Simulation summary

Compound & Symmetry & Case & Theory & Remark & Result & experimental value \\
\hline
MnP-type PdGe & Pnma & +1% biaxial strain in the (010) plane & optB88-vdW & - & density of states within about 0.2 eV of the Fermi level 0.299 states/eV per atom & - \\
ordered Sn0.75Si0.25O2 & Cmmm, #65 & - & rigid-ion Morse (force field) & - & volume 11.0 Å³/atom & - \\
Mg4Zn3O7 & Cm, #8 & -1.5% [001] uniaxial strain & PBEsol & - & mean electron mass 0.28 m_e & - \\
HfZrO4 & Cmmm & - & PBE0@PBE & - & theoretical smallest direct gap 6.374 eV & - \\
ordered Zr0.5Ti0.5Mo2N3 & P-3m1, #164 & biaxial ε_∥ = +2.25%, (0001) plane & PBEsol & - & lattice constant a 2.928 Å; lattice constant c 16.80 Å; density 8.077 g/cm³; mean distance to the nearest neighbour 2.175 Å; shortest distance from Ti to its first shell of neighbours 2.142 Å; longest distance from Ti to its first shell of neighbours 2.142 Å & - \\
YSc2GaN4 & P4/mmm, #123 & biaxial ε_∥ = -0.75%, (001) plane & PBE & doubtful: the gap is so narrow that the bands may be inverted & hole mass (harmonic mean over directions) 0.331 m_e & - \\
ordered Mg0.5Cd0.5Se0.25Te0.75 & Cm, #8 & -0.8% [001] uniaxial strain & PET-OMAD-S+D3(BJ) (machine-learned potential) & - & volume 30.7 Å³/atom & - \\
GeSi2O6 & C2 & - & PBE+D3(BJ) & - & volume 12.7 Å³/atom & - \\
YGa2AlN4 & Pm, #6 & - & LDA & - & energy of formation -1.16 eV/atom & - \\
MnTa2NbO8 & Imm2, #44 & - & optB88-vdW & not the ground state; doubtful: it includes the strain energy of another functional's geometry & energy of formation -2.81 eV/atom & - \\
ordered Mg0.75Zn0.25S & Pm-3m, #221 & - & r2SCAN & - & lowest optical phonon at the zone centre (negative if imaginary) -120.4 cm⁻¹ & - \\
RePt9 & P-6m2, #187 & external pressure of 3 GPa & LDA & - & lattice constant a 2.720 Å; lattice constant c 22.73 Å; density 22.14 g/cm³; mean distance to the nearest neighbour 2.698 Å; shortest distance from Pt to its first shell of neighbours 2.645 Å; longest distance from Pt to its first shell of neighbours 2.800 Å & - \\
fcc Pt & - & - & SCAN & - & volume 14.8 Å³/atom & volume = 15.08 Å³/atom (diffraction) \\
TiMoS2Se2 & P3m1, #156 & - & PBE+D3(BJ) & - & density 5.324 g/cm³; mean distance to the nearest neighbour 2.450 Å; lattice constant a 3.286 Å; lattice constant c 12.20 Å; mean distance from the Ti site to its 6 nearest neighbours 2.471 Å & - \\
LiHgP & F-43m, #216 & +3% biaxial strain parallel to (111), zero out-of-plane strain & PBE & - & energy relative to the unstrained cell 12.58 meV/atom; mean in-plane stress, positive in tension 3.262 GPa & - \\
Zn4TeO7 & F-43m, #216 & - & SevenNet-l3i5 (machine-learned potential) & - & lowest optical phonon at the zone centre (negative if imaginary) 40.53 cm⁻¹ & - \\